DFT results

CHGNet 0.3.0 (machine-learned potential) predicts that TiO (P-6m2, #187) has a lowest ω_opt(Γ) (< 0 if imaginary) of 207.4 cm⁻¹.

PBEsol gives Cs2TlVSe4 (I-42m, #121) (at 1 GPa) an ε_s of 12.

HSE06 predicts that Cd2ZnSeTe2 (I-4m2, #119) has a calculated bandgap of 1.5 eV.

PBEsol gives In2Ga4AlP7 (Imm2) (remark: doubtful) a mean high-frequency relative permittivity of 10.51 and a direction-averaged n(0) of 3.242.

PBEsol gives HgGa4P4Se (R3m, #160) an E_f of -0.3 eV/atom.

HISS gives SnS2 (Fd-3m, #227) (under +1.8% shear between [001] and [110]) a calculated smallest valence-to-conduction band gap at the same k-point of 2.495 eV. Experimentally, unstrained SnS2 (P-3m1) has a smallest direct gap of 2.88 eV (optical measurement).

HSE06 gives Li2AgAs (P63/mmc, #194) a calculated bandgap of 0.0 eV.

r2SCAN+SOC gives YN2 (C2/c) a calculated bandgap of 0.0 eV.

PBEsol predicts that Cu4SnGeS6 (Cm, #8) (biaxially strained by +1% in the (100) plane) has a lowest ω_opt(Γ) (< 0 if imaginary) of 60.72 cm⁻¹.

LDA predicts that Ni6BiSb (Cmmm, #65) has an E_f of 0.0 eV/atom.

PBEsol gives Pt4AsP6N (P1, #1) an E_f of -0.5 eV/atom.

N12 predicts that GaAl3P2Bi2 (R3m, #160) (remark: without LO-TO splitting) has a maximum zone-center phonon frequency (no LO-TO splitting) of 430 cm⁻¹.

PBEsol+D3(BJ) predicts that SrMgNH (R3m, #160) has an E_f of -0.6 eV/atom.

WC predicts that Sr2Pt3Sn (R-3m) (remark: doubtful: it includes the strain energy of another functional's geometry) has an E_f of -0.9 eV/atom.

r2SCAN gives CGeSi8 (R3m, #160) a DOS near E_F (about ±0.2 eV) of 0.041 states/eV per atom.

PET-OMAD-S (machine-learned potential) predicts that EuGe2-type CaSi2 has a C44 of 41.60 GPa, a highest phonon frequency at q = 0 for the cell used in the calculation of 440.4 cm⁻¹, a polycrystalline Poisson's ratio ν (Hill average) of 0.298, an aggregate compressional wave velocity V_P of 6.015 km s⁻¹, a S-wave velocity of the polycrystalline material of 3.226 km s⁻¹ and a Debye temperature from elastic constants of 390.7 K.

r2SCAN predicts that Au3Ag4 (Immm, #71) (+2.4% [010] uniaxial strain) has a longest Ag–X distance (X = first-shell neighbor) of 2.941 angstrom and an average strain perpendicular to the loading direction of -0.947 %.

PBEsol+SOC predicts that MgLa2Ga3 (P4/mmm, #123) has a DOS near E_F (about ±0.2 eV) of 0.652 states/eV per atom.

MACE-MPA-0 (machine-learned potential) gives Hg7S2Se2Te3 (C2/m) an E_f of 0.0 eV/atom.

PBEsol gives Nb2V4N3 (C2, #5) a B_0 of 278 GPa.

PBEsol gives TlO (I4/mmm, #139) a lowest ω_opt(Γ) (< 0 if imaginary) of 79.53 cm⁻¹.

SG4 gives CsSnGaF6 (P1, #1) (-3.6% [001] uniaxial strain) a calculated bandgap of 4.4 eV.

r2SCAN predicts that BeHg4Te5 (I-4, #82) has a volume per atom of 32 Å³ per atom.

SevenNet-l3i5 (machine-learned potential) gives Mg2Si2PSb2As (C2, #5) a volume per atom of 26 Å³ per atom.

r2SCAN+SOC gives CaRh3Ga2 (P6/mmm, #191) a volume per atom of 17 Å³ per atom.

PBEsol+DMFT gives Ni3In (Pm-3m, #221) a largest long-lived d-shell local moment in the paramagnetic state of 0.198 μB, an instantaneous d-shell moment (maximum over sites) of 1.000 μB and a quasiparticle mass renormalization of 1.907.

HISS gives ZrMgSi (P-6m2, #187) a C13 of 67.21 GPa, a C33 of 125.0 GPa, a C44 of 71.91 GPa, a polycrystalline Poisson's ratio ν (Hill average) of 0.268, an aggregate compressional wave velocity V_P of 6.413 km s⁻¹ and a S-wave velocity of the polycrystalline material of 3.611 km s⁻¹.

SevenNet-0 (machine-learned potential) predicts that Hg3SSeTe (Cm, #8) has a lowest ω_opt(Γ) (< 0 if imaginary) of 19.00 cm⁻¹.

r2SCAN predicts that Pd6In3Tl2Ga (Cmmm, #65) has a DOS near E_F (about ±0.4 eV) of 0.329 states/eV per atom.

HSE06 gives zincblende ZnS (F-43m, #216) (biaxially strained by -3% in the (111) plane, cell otherwise fixed) a calculated smallest valence-to-conduction band gap at the same k-point of 3.591 eV. As measured, unstrained ZnS (β, zincblende, F-43m) has a band gap of 3.84 eV.

PBEsol predicts that Ni5PtRh2 (I4/mmm) has a DOS near E_F (about ±0.4 eV) of 1.666 states/eV per atom, an electron spin polarization in an energy window around E_F of -24.75 %, a highest phonon frequency at q = 0 for the cell used in the calculation of 294.8 cm⁻¹ and a maximum local spin moment of 0.770 μB.

SevenNet-0 (machine-learned potential) gives NiAgIn (Imma, #74) a Voigt–Reuss–Hill shear modulus of 30.59 GPa, a VRH-averaged elastic modulus E of 81.71 GPa, a polycrystalline Poisson's ratio ν (Hill average) of 0.336, an aggregate compressional wave velocity V_P of 3.849 km s⁻¹, a S-wave velocity of the polycrystalline material of 1.913 km s⁻¹ and a Debye temperature from elastic constants of 241.1 K.